With r²SCAN, we obtain for BiCaNa in #216 a net magnetization of 0.00 μB per atom.
With r2SCAN+rVV10, we obtain for Ba2P2S6 in R-3m a net magnetization of 0.00 μB per atom.
With r²SCAN, we obtain for CrNaH4 in #4 a volume of 8.8 Å3/atom.
With r²SCAN, we obtain for anatase HfO2 in I41/amd a calculated smallest direct band-gap energy E_g,dir of 5.27 eV. In the lab, HfO2 (phase not stated) shows a smallest direct gap of 5.9 eV.
With r²SCAN, we obtain for Sn2CsBS6 in #1 a ρ_calc of 3.64 g/cm³, an E_hull (compound itself excluded from the hull) of 16 meV/atom and a cohesive energy (E_coh) of 3.81 eV/atom.
Calculations on MnThC in #131 with GGA-PBE yield a volume of 17.7 Å3/atom.
Calculations on Sr3Au2Zn2As4 in P-3m1 with r²SCAN yield an E_form of -0.93 eV/atom.
Calculations on FeGaO5P in #12 with r²SCAN yield a ρ_calc of 4.09 g/cm³ and a cohesive energy (E_coh) of 5.19 eV/atom.
With HSE06, we obtain for RbPbCl3 (rubidium lead trichloride) in #63 a calculated smallest direct band-gap energy E_g,dir of 4.88 eV.
Calculations on CuNiF4 in P21/c with r²SCAN yield a volume of 11.1 Å3/atom.
With r²SCAN, we obtain for Lu2Ba3O5Cl2 in #139 a ρ_calc of 6.46 g/cm³ and a cohesive energy (E_coh) of 5.98 eV/atom.
Calculations on Ag2LiK3As2 in #12 with HSE06 yield a volume of 28.2 Å3/atom.
Calculations on LaOI (lanthanum oxyiodide) in #129 with rev-vdW-DF2 yield a volume of 26.2 Å3/atom. In experiments on LaOI (P4/nmm), the volume is 26.12 Å³/atom (diffraction).
With HSE06, we obtain for PbCaRb2Br6 in #12 a calculated band gap E_g of 4.07 eV.
Calculations on VS2I2 in #2 with r2SCAN+rVV10 yield a maximum atomic magnetic moment μ_max of 1.06 Bohr magnetons, a μ_0M_s of 0.00 T and an energy of the lowest non-ferromagnetic order relative to the ferromagnetic state of -88 meV per magnetic atom.
Calculations on Cs2Pa(O2)F5 in P1 with r²SCAN yield a volume of 19.3 Å3/atom.
Calculations on Ru2Sm in #191 with GGA-PBE (remark: 4f moments left out) yield a net magnetization of 0.00 μB per atom.
Calculations on BaSbO2(OH)3 in P-1 with GGA-PBE yield an E_form of -1.58 eV/atom.
Calculations on NaMnN2 in I-42d with r²SCAN yield a maximum atomic magnetic moment μ_max of 1.46 Bohr magnetons, a μ_0M_s of 0.00 T, a spin polarization ratio at the Fermi energy (absolute value) of 0.0 % and an energy of the lowest non-ferromagnetic order relative to the ferromagnetic state of -20.6 meV per magnetic atom.
Calculations on PH3S in #2 with r2SCAN+D4 yield a calculated band gap E_g of 3.37 eV.
Calculations on HfMnF6 in #31 (gap: HSE06, wavelength: 589, thickness: 500) with r2SCAN+U with independent particles and HSE06's gap, at 589 nm yield a RI at 589 nm of 1.62 and a Δn at 589 nm of 0.054.
With GGA-PBE, we obtain for KTiO4B in #143 a ρ_calc of 2.79 g/cm³, an E_hull (compound itself excluded from the hull) of 42 meV/atom and a cohesive energy (E_coh) of 6.16 eV/atom.
With r2SCAN+rVV10, we obtain for SbBrCl2 in #11 an E_form of -0.93 eV/atom.
With r2SCAN+U, we obtain for Co2O3 (cobalt(III) oxide) in #12 a ρ_calc of 5.58 g/cm³ and an E_hull (compound itself excluded from the hull) of 162 meV/atom. In experiments on Co2O3 (phase not stated), the density is 5.18 g/cm³ (288 to 298 K).
With r2SCAN+U+rVV10, we obtain for CrBiCl6 in #173 a maximum atomic magnetic moment μ_max of 2.69 Bohr magnetons, a μ_0M_s of 0.00 T and an energy of the lowest non-ferromagnetic order relative to the ferromagnetic state of -54 meV per magnetic atom.
Calculations on RbBa2Br5 in P21/c with a fit to the RPA's screening (on r2SCAN's bands) yield a screening parameter μ of 1.21 Å⁻¹.
Calculations on BaRh3Pb2 in P6/mmm with r²SCAN yield a ρ_calc of 10.48 g/cm³, an E_hull (compound itself excluded from the hull) of 65 meV/atom, a cohesive energy (E_coh) of 4.28 eV/atom and a total density of states (TDOS) at E_F of 0.49 per eV per atom.
With r2SCAN+U, we obtain for WFeHg2O6 in #2 an E_form of -1.32 eV/atom.
With GGA-PBE, we obtain for CdAs2O6 in P-31m an E_form of -1.22 eV/atom.
Calculations on PdLaO3 in #167 (double counting: following, kelvin: 600) with PBEsol+DMFT at 600 K, paramagnetic yield a DMFT-calculated electronic gap of the paramagnet of 0.0 eV, a DMFT mass enhancement of 1.4, a DMFT electronic specific heat coefficient per formula unit of 6.3 mJ/(mol K²), a maximum single-axis long-lived local moment of the paramagnetic phase from DMFT of 0.2 Bohr magnetons and a largest single-axis instantaneous local moment from dynamical mean-field theory of 1.18 Bohr magnetons.
Calculations on CoNb2O6 (cobalt niobate) in #15 with r2SCAN+U yield a calculated smallest direct band-gap energy E_g,dir of 3.00 eV.
With PBEsol against the same mixture, we obtain for HfOsAs in P-62m (compare: mixture) a ΔE vs. competing-phase mixture (PBEsol) of 108 meV/atom.